| Crystal | Symmetry | Case | measured | Theory | Result |
|---|---|---|---|---|---|
| AlGa4BN6 | No. 156 | - | - | evGW@r²SCAN | theoretical smallest direct gap 4.151 eV |
| silicon disulfide | No. 194 | - | - | HSE06+D3(BJ) | theoretical smallest direct gap 1.271 eV |
| InGeO3 | P-31m | - | - | r²SCAN | theoretical smallest direct gap 2.175 eV |
| silicon monotelluride | No. 36 | -0.75% uniaxial strain parallel to [001] | - | SCAN0 | theoretical smallest direct gap 1.963 eV |
| chalcopyrite AgInSe2 | I-42d | +2.4% uniaxial strain along [001], other dimensions held | unstrained AgInSe2 (I-42d): band gap = 1.2 eV (polycrystal, 295 K, optical transmittance) | rSCAN | theoretical smallest direct gap 0.334 eV |
| NbSeSH | No. 160 | -4.5% uniaxial strain parallel to [11-20] | - | LDA | theoretical smallest direct gap 2.102 eV |
| Ag2SnSiTe4 | P1 | +3% uniaxial strain along [010] | - | GGA-PBEsol | theoretical smallest direct gap 0.423 eV |
| Al6N5As | No. 146 | -1% biaxial strain parallel to (0001) | - | TASK | theoretical smallest direct gap 3.748 eV |
| Ru2As3P | Pm | - | - | TASK | theoretical smallest direct gap 1.058 eV |
| gold(III) chloride | No. 14 | -0.5% biaxial strain parallel to (001) | - | LDA | theoretical smallest direct gap 1.176 eV |
| Al4GaInSe6 | No. 8 | +2.25% shear, axes [010] and [001] | - | HSE06+D3 | theoretical smallest direct gap 2.518 eV; energy relative to the unstrained cell 0.344 meV/atom; shear stress 0.192 GPa |
| Hg6MgS7 | No. 160 | - | - | HSE06 | theoretical smallest direct gap 0.732 eV |